Simulation summary

compound  symmetry  case  method  remark  result  experiment
Ta  P63/mmc  (0001) surface, 5.0 Å film  DFT-r2SCAN  -  electron work function 3.35 eV  Ta (Im-3m): work function 4.25 eV (value recommended in a review of measurements)
tetragonal Ag4LaMg5  P4/mmm, No. 123  -  DFT-PBEsol  without LO-TO splitting  maximum zone-center phonon frequency (no LO-TO splitting) 243 cm⁻¹  -
NiRuSi  -  (001) slab, slab thickness of about 10 Å, surface indexed in the ordered cell  optB88-vdW  -  electron work function 5.01 eV  -
WRhPt  Imm2  (100) surface, 6.8 Å film  vdW-DF3-opt1  -  electron work function 4.85 eV  -
monoclinic AlIn2As2Sb  Cm, No. 8  (010) facet, 6.5 Å thin film  DFT-r2SCAN  -  E_vac − E_VBM 5.13 eV  -
monoclinic RuPbO3  P21/m, No. 11  -  r²SCAN+D3(BJ)  -  calculated electronic band gap 0.49 eV  -
monoclinic Zn5CdS5Se  Cm, No. 8  P dopant on a S site (site 1 of 5), 1 of 15 replaced  DFT (LDA)  doubtful: it includes the strain energy of another functional's geometry  substitution energy 2.51 eV  -
tetragonal SnPd7Ge2  I4/mmm, No. 139  (100) facet, 4.0 Å thin film  HISS  doubtful: it includes the strain energy of another functional's geometry  surface energy per unit area 1.27 J/m²  -
Y3Ir2NiAl3  P-62m  -  PBEsol+DMFT  -  largest long-lived d-shell local moment in the paramagnetic state 0.040 μB; max. instantaneous d moment 0.998 μB; quasi-particle mass in units of the bare band mass 1.026  -
ZrSn3S7Se  P3m1  -  r²SCAN-L  -  calculated maximum gap around the Fermi energy 0.903 eV; calculated gap between the highest occupied and lowest unoccupied levels 0.903 eV  -
tetragonal CuAg6  I4/mmm, No. 139  Au dopant on an Ag site (site 1 of 3), 1 of 30 replaced  r²SCAN+SOC  doubtful: it includes the strain energy of another functional's geometry  substitution energy -0.23 eV  -
rhombohedral copper indium sulfide (CuInS2)  R3m, No. 160  (11-20) facet, 7.8 Å thin film  N12-SX  -  E_vac − E_VBM 5.29 eV  CuInS2 (I-42d): ionisation energy 5.05 eV
monoclinic CuPd3Fe  C2/m, No. 12  -  PET-OMat-S (machine-learned potential)  -  G_Hill 63.89 GPa; modulus of elasticity (Hill average) 171.1 GPa; polycrystalline Poisson's ratio ν (Hill average) 0.339; longitudinal sound velocity vl (polycrystalline) 4.956 km s⁻¹; speed of sound (shear waves, polycrystal) 2.446 km s⁻¹; elastic Debye temperature θD 342.1 K  -
trigonal Al2Pd4Mg3  P-3m1, No. 164  (0001) facet, 8.4 Å thin film  rev-vdW-DF2  -  D(E) averaged from about 0.2 eV below to about 0.2 eV above EF 0.339 states/eV per atom  -
Hf3Pd4Ge2Si2  C2/m  Zr substituting for Hf (13-fold site), 1 in 9  DFT-HSE06  -  substitution energy -0.28 eV  -
AgVF6  C2/m  (100) surface, 3.9 Å film  DFT-PBEsol  -  E_vac − E_VBM 7.39 eV  -
tetragonal potassium uranate (K2UO4)  I4/mmm, No. 139  (001) facet, 6.6 Å thin film  DFT-PBEsol  -  E_vac − E_VBM 3.93 eV  -
tetragonal Sc4SiPS2  I-4m2, No. 119  (100) facet, 10.5 Å thin film  MACE-MPA-0 (machine-learned potential)  -  surface energy per unit area 0.73 J/m²  -
hexagonal Al5GaSrBa4  P-6m2, No. 187  -  DFT-r2SCAN  -  D(E) averaged from about 0.4 eV below to about 0.4 eV above EF 0.653 states/eV per atom  -
orthorhombic B2NP  Pmn21, No. 31  (100) facet, 4.3 Å thin film  GW (G₀W₀@PBEsol)  -  calculated Eg^dir 2.358 eV  -
rhombohedral Co5Fe3Mn3Si5  R3m, No. 160  -  DFT-HSE06  doubtful: it includes the strain energy of another functional's geometry  formation energy per atom -0.18 eV/atom  -
V2CS  R-3m  Se substituting for S, 1 in 7  TM  doubtful: it includes the strain energy of another functional's geometry  substitution energy 0.77 eV  -
orthorhombic InMgCa3  Cmcm, No. 63  (001) facet, 5.4 Å thin film  DFT (LDA)  -  D(E) averaged from about 0.2 eV below to about 0.2 eV above EF 0.795 states/eV per atom  -
tetragonal ZnY4Se3  I4/mmm, No. 139  S dopant on a Se site (site 1 of 2), 1 of 12 replaced  DFT-PBEsol  -  substitution energy -0.48 eV  -
NiAs-type TiSe  P63/mmc  -  SOGGA11  -  D(E) averaged from about 0.4 eV below to about 0.4 eV above EF 0.738 states/eV per atom  -
tetragonal In4RuY5  P4/mmm, No. 123  neutral Y-site vacancy (site 2 of 3), 40-atom supercell, elemental reference states  DFT-PBEsol  -  E_f 1.70 eV  -
triclinic AuAsS4  P-1, No. 2  neutral S-site vacancy (site 2 of 4), 36-atom supercell, elemental reference states  rVV10  -  E_f 1.01 eV  -
monoclinic PtSn2S6  C2/m, No. 12  2D sheet, 1 ML  GAM  doubtful: it includes the strain energy of another functional's geometry  formation energy per atom -0.20 eV/atom  -
Ba3SrNb2O9  P-3m1  -  DFT-r2SCAN  doubtful: two programs disagree under PBEsol  unit cell dimension c 7.654 Å  -
monoclinic Ni7Pd3  C2/m, No. 12  (100) facet, 12.7 Å thin film  DFT-HSE06  doubtful: it includes the strain energy of another functional's geometry  surface energy per unit area 1.30 J/m²  -
monoclinic Zn2Hg2CdTe5  C2, No. 5  (100) facet, 5.0 Å thin film  DFT-PBEsol  -  surface energy per unit area 0.33 J/m²  -
hexagonal ScLuLa2O6  P-6m2, No. 187  (11-20) facet, 7.5 Å thin film  DFT-r2SCAN  -  E_vac − E_VBM 4.69 eV  -